DFT results

Within revTPSS, KLaZr2O6 [P4/mmm] is found to have a volume per atom of 14 Å^3/atom. Within DFT-r2SCAN, orthorhombic Cu3BrI2 [Imm2] (remark: without LO-TO splitting) is found to have a top zone-centre optical mode of 156 cm⁻¹. Within DFT-PBEsol, tetragonal CuPdSrAsSb [P4/nmm] (remark: without LO-TO splitting) is found to have a top zone-centre optical mode of 204 cm⁻¹. Within G0W0+BSE, alpha-N [Pa-3] is found to have a binding energy of the first direct exciton of 6.426 eV, an excitation energy of the lowest-lying bright excitonic state of 12.30 eV and a refractive index n at 589 nm with electron-hole interaction of 1.294. As measured, N2 (Pa-3) has a refractive index of 1.21 (film, at 632.8 nm, 20 K, double-laser interferometry during growth). tetragonal IrAgCo4 [P4/mmm] was studied in mBEEF, where its heat of formation equals 0.1 eV/atom. Within DFT-r2SCAN, tetragonal Al2ScLaO6 [P4/mmm] (at 3 GPa) is found to have a volume strain εV of -1.328 %. Within DFT-r2SCAN, cubic AlCoRuZr [F-43m] (on the lattice of ZrRuCoGa) is found to have an electronic DOS in a window of about ±0.2 eV centered on the Fermi energy of 0.080 states/eV per atom, a polycrystalline shear modulus in the Voigt-Reuss-Hill approximation of 107.7 GPa, a VRH Young's modulus of 272.8 GPa, a stiffness matrix element C11 of 350.7 GPa, a stiffness matrix element C12 of 117.0 GPa and a stiffness matrix element C44 of 102.0 GPa. Within vdW-DF3-opt2, monoclinic Si3O4 [P21/c] is found to have a computed band-gap energy of 0.6 eV. Within SevenNet-0 (machine-learned potential), rhombohedral BiCu2TlCl6 [R-3] is found to have a volume per atom of 30 Å^3/atom. orthorhombic PtCo2SiGe [Amm2] was studied in AM05, where its electronic DOS in a window of about ±0.4 eV centered on the Fermi energy equals 0.840 states/eV per atom and its maximum atom-resolved spin moment equals 0.893 μB. SiTe [C2] was studied in rVV10, where its volume per atom equals 31 Å^3/atom. Within DFT (LDA), orthorhombic Hg2PbSSe2 [Cmc21] is found to have a computed band-gap energy of 1.3 eV. CuCNS [P63mc] (-2.4% uniaxial strain along [1-100]) was studied in GLLB-SC (remark: doubtful), where its me* equals 0.84 m0. tetragonal Fe3RhTa4 [P4/mmm] (+0.75% shear strain between [100] and [001]) was studied in DFT-HSE06, where its electronic DOS in a window of about ±0.2 eV centered on the Fermi energy equals 0.630 states/eV per atom, its spin polarization around the Fermi energy equals 37.60 % and its maximum atom-resolved spin moment equals 2.692 μB. trigonal IrLi2AgH6 [P-3m1] (-0.5% biaxial strain in the (0001) plane) was studied in DFT-r2SCAN, where its computed min. direct gap equals 2.859 eV. Within DFT-r2SCAN, orthorhombic TiVAs2 [Pmc21] is found to have an electronic DOS in a window of about ±0.2 eV centered on the Fermi energy of 0.834 states/eV per atom, a polycrystalline shear modulus in the Voigt-Reuss-Hill approximation of 73.26 GPa, a VRH Young's modulus of 183.6 GPa, a Poisson's ratio νH in the Hill approximation of 0.253, a vL (polycrystal) of 5.929 km/s and a transverse acoustic velocity vT in polycrystalline form of 3.410 km/s. CrFe2Al [F-43m] was studied in DFT-PBEsol (remark: doubtful), where its frequency of the lowest Γ-point optical mode (negative values denote imaginary frequencies) equals 220.6 cm⁻¹. Within PBEsol+SOC, NiAs-type PdTe (+2.25% shear strain between [1-100] and [0001]) is found to have a computed band-gap energy of 0.0 eV. Experiment gives unstrained PdTe (P63/mmc) a band gap of 0 eV (a metal, no gap). Ti3Ru4Zn [R-3m] was studied in DFT-PBEsol (remark: without LO-TO splitting), where its top zone-centre optical mode equals 288 cm⁻¹. tetragonal NbMoHf [I4mm] was studied in PET-OMAD-S (machine-learned potential) (remark: doubtful: the cell is unstable against strain in DFT), where its K0 equals 139 GPa. Within PBEsol+D3(BJ), rhombohedral SnBiPS6 [R3] is found to have a computed min. direct gap of 0.855 eV. trigonal ordered Hf0.5Zr0.5Sb0.5As0.5 [P3m1] was studied in DFT-r2SCAN, where its heat of formation equals -1.0 eV/atom. Within PBE0, monoclinic HfSi2O6 [C2] (on the lattice of TiSi2O6) is found to have a computed min. direct gap of 8.013 eV. trigonal TaHfSe4 [P-3m1] (+1.5% biaxial strain in the (0001) plane) was studied in r2SCAN+D3(BJ), where its volume per atom equals 24 Å^3/atom.